Task: estimate the HSE06 hybrid DFT result for substitutional Ge on the As site (Ge_As) (site 2 of 2) in trigonal As₂Ga₃Sb (P31m, no. 157) (1 in 12).
Answer: calculated largest gap near E_F 0.389 eV and calculated energy separation between the highest filled and lowest empty states 0.000 eV

Task: estimate the DD-RSH-CAM result for monoclinic yttrium scandium indium nitride YScIn₂N₄ (P2₁/m, no. 11).
Answer: calculated largest gap near E_F 2.175 eV and calculated energy separation between the highest filled and lowest empty states 2.175 eV

Task: estimate the SCAN result for substitutional Ge on the vanadium site (Ge_V) in cubic cesium vanadium chloride CsVCl₆ (F4̄3m, no. 216) (1 in 4).
Answer: calculated largest gap near E_F 0.990 eV and calculated energy separation between the highest filled and lowest empty states 0.000 eV

Task: estimate the HSE06 hybrid DFT result for a neutral O interstitial defect (Oᵢ) in trigonal F₆LiRbSi (P312, no. 149) (27-atom cell).
Answer: calculated largest gap near E_F 6.696 eV and calculated energy separation between the highest filled and lowest empty states 6.696 eV

Task: estimate the r2SCAN+D3(BJ) result for substitutional Bi on the Sn site (Bi_Sn) in monoclinic CdCu₂S₃SeSn (Cm, no. 8) (1 in 4) (remark: doubtful: the moment doesn't fit the electron count, so bands are partly filled on this k-mesh).
Answer: calculated largest gap near E_F 0.243 eV and calculated energy separation between the highest filled and lowest empty states 0.000 eV

Q: What does HSE06+D3(BJ) give for substitutional Rh on the Ga site (Rh_Ga) (site 1 of 2) in γ-GaSe (1 in 14)?
A: The calculated largest gap near E_F is 0.901 eV, the calculated energy separation between the highest filled and lowest empty states is 0.901 eV, the net magnetic moment of the simulation cell (spin only) is 2 Bohr magnetons and the largest local spin magnetic moment μ_spin is 1.135 Bohr magnetons.
As measured, undoped GaSe (R3m) has a band gap of 2.0 eV.

Task: estimate the DFT-LDA result for substitutional Sb on the Se site (Sb_Se) (site 1 of 2) in trigonal S₄Se₂Sn₃ (P3m1, no. 156) (1 in 14).
Answer: calculated largest gap near E_F 0.275 eV and calculated energy separation between the highest filled and lowest empty states 0.000 eV

Q: What does PBEsol+D3 give for substitutional Ag on the Zn site (Ag_Zn) in monoclinic zinc gold fluoride ZnAu₂F₈ (P2₁/c, no. 14) (1 in 4)?
A: The calculated largest gap near E_F is 1.147 eV and the calculated energy separation between the highest filled and lowest empty states is 0.199 eV.

Task: estimate the DFT (PBEsol) result for Sb substituting for P (site 6 of 7) in In5Al3P7As (R3m) (1 in 28).
Answer: calculated largest gap near E_F 0.515 eV and calculated energy separation between the highest filled and lowest empty states 0.515 eV

Q: What does GW (G0W0 from r2SCAN) give for Cd2Zn3O5 (Imm2)?
A: The calculated largest gap near E_F is 1.064 eV and the calculated energy separation between the highest filled and lowest empty states is 1.064 eV.
In the lab, Cd0.4Zn0.6O (alloy, wurtzite, P63mc) shows an optical gap of 2.95 eV (direct, electrodeposited polycrystalline film, optical transmission).

Q: What does r2SCAN+D3(BJ) give for substitutional P on the O site (P_O) (4-fold site) in monoclinic barium thallium niobium oxide Ba₂TlNbO₆ (C2/m, no. 12) (1 in 24)?
A: The calculated largest gap near E_F is 1.022 eV and the calculated energy separation between the highest filled and lowest empty states is 1.022 eV.

Q: What does SCAN+rVV10 give for a neutral S antisite on the Ge site (S_Ge) in monoclinic CrCuGeS₄ (C2/m, no. 12) (28-atom cell)?
A: The calculated largest gap near E_F is 0.403 eV and the calculated energy separation between the highest filled and lowest empty states is 0.403 eV.

Q: What does HSE06 hybrid DFT give for substitutional Mo on the La site (Mo_La) in fergusonite LaNbO₄ (1 in 4) (remark: doubtful)?
A: The calculated largest gap near E_F is 2.650 eV.
In the lab, LaNbO4 (C2/c) shows an optical gap of 4.35 eV (from a fit that allows for excitons, at an unstated temperature, by diffuse reflectance, on a powder).

Task: estimate the DD-RSH-CAM result for substitutional Se on the O site (Se_O) (3-fold site) in fergusonite NbO₄Y (1 in 16).
Answer: calculated largest gap near E_F 4.400 eV and calculated energy separation between the highest filled and lowest empty states 4.400 eV
As measured, undoped NbO4Y (C2/c) has an optical gap of 4.4 eV (luminescence excitation spectrum).

Q: What does HSE06 hybrid DFT give for substitutional vanadium on the Si site in hexagonal CrSi₂ (1 in 18)?
A: The calculated largest gap near E_F is 0.355 eV, the calculated energy separation between the highest filled and lowest empty states is 0.355 eV, the net magnetic moment of the simulation cell (spin only) is 1 Bohr magnetons and the largest local spin magnetic moment μ_spin is 1.062 Bohr magnetons.
In experiments on undoped CrSi2 (C40, P6222), the band gap is 0.35 eV (thermal gap, resistivity and Hall effect).

Task: estimate the DD-PBE0 result for alpha-MoO₃.
Answer: calculated largest gap near E_F 3.599 eV and calculated energy separation between the highest filled and lowest empty states 3.599 eV
In the lab, MoO3 (Pnma) shows a band gap of 3.0 eV (orthorhombic layered).